Formula & Space group & System & Method & Remark & Result & observed \\
\hline
O3TiZn & Cmc2_1 & - & DFT (PBEsol) & - & frequency of the lowest Γ-point optical mode (negative values denote imaginary frequencies) 47.72 cm-1; mean clamped-ion dielectric constant 6.087; direction-averaged n(0) 2.467 & - \\
HgO2Zn & R3m & - & MS-B86bl & - & formation energy from the elements -0.6 eV atom⁻¹ & - \\
O9Si4Sn & C2 & on the lattice of SnGe4O9 & DFT (PBEsol) & without LO-TO splitting & highest Γ-point phonon frequency 950 cm-1 & - \\
Cd3STe2 & Imm2 & -3% biaxial strain in the (001) plane & r2SCAN meta-GGA & - & frequency of the lowest Γ-point optical mode (negative values denote imaginary frequencies) 31.93 cm-1 & - \\
GaO3Sb & R3m & - & MACE-MPA-0 (machine-learned potential) & - & frequency of the lowest Γ-point optical mode (negative values denote imaginary frequencies) 166.9 cm-1 & - \\
CuLi2RbS2 & I4/mmm & - & r2SCAN meta-GGA & - & hole conductivity effective mass (directional harmonic mean) 1.149 m_e & - \\
Cl6InScTl2 & R3 & -3% uniaxial strain along [1-100] & LC-ωPBE & - & calculated energy band gap 8.4 eV & - \\
HgLiNbPt & F-43m & - & PET-OMat-S (machine-learned potential) & - & polycrystalline longitudinal elastic wave velocity vl 3.989 km s⁻¹; vt (polycrystal) 1.864 km s⁻¹; θD from the mean sound velocity 245.5 K & - \\
BeHg3S4 & I-42m & -1% biaxial strain in the (001) plane & PET-OMAD-S (machine-learned potential) & - & total energy per atom referenced to zero strain 0.901 meV/atom; avg. in-plane stress (+ = tension) -0.661 GPa & - \\
Cd4HgSe5 & I-4 & - & DFT (PBEsol) & - & elastic stiffness constant C33 63.31 GPa; elastic stiffness constant C44 22.30 GPa; Poisson's ratio from the Hill-averaged bulk and shear moduli 0.366; polycrystalline longitudinal elastic wave velocity vl 3.428 km s⁻¹; vt (polycrystal) 1.574 km s⁻¹; θD from the mean sound velocity 173.4 K & - \\
CoCu2 & P-3m1 & - & HSE06 hybrid DFT & doubtful & formation energy from the elements 0.1 eV atom⁻¹ & - \\
scheelite-type MoO4Pb & - & - & mTASK & - & calculated direct gap Eg,dir 3.797 eV & - \\
CsCa4P2As & P4/mmm & - & r²SCAN+D3(BJ) & - & formation energy from the elements -1.1 eV atom⁻¹ & - \\
Ge2STe3 & Cm & - & rVV10 & - & density of states within about 0.4 eV of the Fermi energy 0.471 states/eV per atom; maximum zone-centre vibrational frequency of the computational cell 340.3 cm-1 & - \\
ClN2Sr2 & C2/c & - & HSE06 hybrid DFT & - & mean atomic volume 20 A^3/atom & - \\
AlZn3 & R-3m & -3% biaxial strain in the (0001) plane & r2SCAN meta-GGA & without LO-TO splitting & highest Γ-point phonon frequency 264 cm-1 & - \\
CaO4Te & P2/c & - & r2SCAN meta-GGA & - & mean atomic volume 13 A^3/atom & CaO4Te (Pna21): volume = 16.87 Å³/atom (293 K, diffraction) \\
AlAs5In4 & R3m & - & MACE-MPA-0 (machine-learned potential) & - & formation energy from the elements -0.3 eV atom⁻¹ & - \\
anti-CdCl2-type CY2 & - & -1.6% biaxial strain in the (0001) plane & PET-OMAD-S (machine-learned potential) & - & mean atomic volume 22 A^3/atom & unstrained CY2 (R-3m): volume = 22.71 Å³/atom (diffraction) \\
Br2I2LaO4Y3 & I4mm & - & rVV10 & - & formation energy from the elements -3.1 eV atom⁻¹ & - \\
Ba2V3O9 & P21 & - & r2SCAN meta-GGA & - & frequency of the lowest Γ-point optical mode (negative values denote imaginary frequencies) 46.61 cm-1 & - \\
Al2NbSe8Ta & Immm & - & HISS+SOC & - & mean atomic volume 23 A^3/atom & - \\
Ag3Cd2Sr & P6/mmm & - & r2SCAN meta-GGA & - & basal-plane ρe-ph at 300 K 14.81 μΩ cm; e-ph resistivity at 300 K (I ∥ c) 6.624 μΩ cm; total EPC strength λ 0.342; conduction-electron mean free path at 300 K 13.27 nm & - \\
GaPW2 & P4mm & - & DFT-LDA & without LO-TO splitting & highest Γ-point phonon frequency 312 cm-1 & - \\
CHfRuW & P-6m2 & - & WC & - & density of states within about 0.2 eV of the Fermi energy 0.483 states/eV per atom & - \\
As4GaIn4Sb & I-4m2 & -0.75% biaxial strain in the (001) plane & DFT (PBEsol) & - & total energy per atom referenced to zero strain 0.749 meV/atom; avg. in-plane stress (+ = tension) -0.571 GPa & - \\
MgO16W4Zn3 & P2 & - & DFT (PBEsol) & - & formation energy from the elements -2.1 eV atom⁻¹ & - \\
AgN2SiTi4 & P-6m2 & - & DFT (PBEsol) & - & density of states within about 0.2 eV of the Fermi energy 0.438 states/eV per atom; shear modulus (VRH average) 85.53 GPa; VRH Young's modulus 220.6 GPa; elastic stiffness constant C11 294.6 GPa; elastic stiffness constant C12 103.1 GPa; elastic stiffness constant C13 117.5 GPa & - \\
CoMn & Pm-3m & +3.6% biaxial strain in the (110) plane, other dimensions held & MACE-MPA-0 (machine-learned potential) & without LO-TO splitting & highest Γ-point phonon frequency 210 cm-1 & - \\
YAlO3 & Imma & - & r²SCAN+D3(BJ)-ATM & - & total (electronic + ionic) dielectric constant 22 & YAlO3 (orthorhombic, Pnma): static permittivity = 16 (at 1 MHz) \\
AgAlSeTe & Pm & - & DFT (PBEsol) & - & bulk modulus B0 46 GPa & - \\
CN2Nb3V & Immm & - & r2SCAN meta-GGA & - & total EPC strength λ 0.918; conduction-electron mean free path at 300 K 2.425 nm & - \\